First-principles data

CoIrSi₃V (space group R3m) (1 + 1 superlattice) was studied in r2SCAN, where its formation energy per atom equals -0.5 eV/atom.
Ga2TeS (space group P63mc) was studied in LDA, where its effective mass of electrons equals 0.20 mₑ.
C₆MoSi₃VW (space group P3m1) (2 + 2 superlattice) was studied in PET-MAD-S 1.6 (machine-learned potential), where its volume equals 11 Å³ per atom.
RhZn2Ga (space group P21/m) was studied in PET-OMAD-S (machine-learned potential), where its formation energy per atom equals -0.4 eV/atom.
Within PBEsol, LuScSe₄ (space group P4/nmm) (4 + 4 superlattice) is found to have an electronic density of states near the Fermi level (within about 0.4 eV) of 0.168 states/eV per atom.
Within PBEsol, W4RuRhAg2 (space group Pmma) (2 + 2 superlattice) is found to have an electronic density of states near the Fermi level (within about 0.4 eV) of 0.739 states/eV per atom.
Cd₂HgS₄Zn (space group Pc) (2 + 2 superlattice) was studied in Stillinger-Weber (force field), where its VRH shear modulus G equals 32.27 GPa, its Young's modulus (Voigt–Reuss–Hill average) equals 83.22 GPa, its ν_VRH equals 0.289, its polycrystalline longitudinal elastic wave velocity vl equals 4.468 km s⁻¹, its transverse elastic wave velocity in the polycrystal equals 2.433 km s⁻¹ and its θD^el equals 281.8 K.
Within LDA, B2 CoFe (space group Pm-3m) is found to have a calculated electronic band gap of 0.0 eV. Measurements on CoFe (phase not stated) find a band gap of 0 eV (metallic, no gap).
PbFCl-type LaSeF (space group P4/nmm) was studied in HSE06, where its density ρ equals 6.396 g cm⁻³, its average nearest-neighbor distance ⟨dNN⟩ equals 2.758 Å, its a-axis lattice constant equals 4.134 Å, its cell parameter along the c axis equals 7.195 Å and its mean interatomic distance between selenium and its 13 nearest neighbouring atoms equals 3.303 Å. Experimentally, it has a = 4.138, c = 7.152 Å (X-ray diffraction).
Within WC, D022 NbPd₃ (space group I4/mmm) is found to have an electronic density of states near the Fermi level (within about 0.4 eV) of 0.512 states/eV per atom.
Within PBEsol+U, Nd2InTl (space group P4/mmm) is found to have a volume of 31 Å³ per atom.
ClH₂I₃Y₂ (space group P3m1) was studied in r2SCAN+D3(BJ), where its volume equals 25 Å³ per atom.
Within PBEsol, C15 TaV₂ is found to have an electronic density of states near the Fermi level (within about 0.4 eV) of 1.312 states/eV per atom, a VRH shear modulus G of 40.01 GPa, a Young's modulus (Voigt–Reuss–Hill average) of 112.9 GPa, a C11 of 276.5 GPa, a C12 of 179.4 GPa and a C44 of 35.15 GPa. Measurements on TaV2 (Fd-3m) find a shear modulus of 47.8 GPa (10 K, resonant ultrasound spectroscopy). Measurements on TaV2 (alloy, Im-3m) find a Young's modulus of 143.8 GPa (295 K, resonant ultrasound spectroscopy).
TiNbIr2SiGe (space group P-6m2) (2 + 2 superlattice) was studied in PBEsol (remark: doubtful: the cell's symmetry or starting geometry may have kept it from a lower structure), where its formation energy per atom equals -0.8 eV/atom.
Within MS2, AgMg₂Y (space group F4̄3m) is found to have an electronic density of states near the Fermi level (within about 0.4 eV) of 0.600 states/eV per atom.
Within AM05, ZrNb2N (space group P4/nmm) is found to have a R at 589 nm of 60.20 %, a n(589 nm) of 2.708, an absorption index k at 589 nm of 3.669, a n(193 nm) of 1.519 and an absorption index k at 193 nm of 2.265.
Within HSE06, AgLaPb (space group P6₃mc) is found to have an electronic density of states near the Fermi level (within about 0.4 eV) of 0.169 states/eV per atom.
C₂InMnMo₃Sn (space group P3m1) (2 + 2 superlattice) was studied in PBEsol, where its formation energy per atom equals -0.1 eV/atom.
FeIrRh₆ (space group P6̄m2) (1 + 1 superlattice) was studied in PBEsol, where its formation energy per atom equals 0.0 eV/atom.
Fe₂Ni₃Pt (space group P4/mmm) was studied in OFR2, where its calculated electronic band gap equals 0.0 eV.
Within r2SCAN, Al₂LaO₆Y (space group P4/mmm) (2 + 2 superlattice) is found to have a directionally averaged hole effective mass (harmonic mean) of 1.523 mₑ and a median optical transition energy of 9.382 eV.
AuCd₄Rh (space group P4/mmm) was studied in PET-MAD-S 1.6 (machine-learned potential), where its VRH shear modulus G equals 10.26 GPa, its Young's modulus (Voigt–Reuss–Hill average) equals 29.41 GPa, its C11 equals 83.69 GPa, its C12 equals 69.62 GPa, its C13 equals 66.20 GPa and its C33 equals 86.09 GPa.
Au₃GaSe₄ (space group I4̄2m) was studied in WC, where its electronic density of states near the Fermi level (within about 0.4 eV) equals 0.507 states/eV per atom.
Within LDA, NbNi (space group P4/mmm) (remark: doubtful: it includes the strain energy of another functional's geometry) is found to have a formation energy per atom of -0.2 eV/atom. Measurements on NbNi (phase not stated) find a formation enthalpy of -45.2 kJ/mol.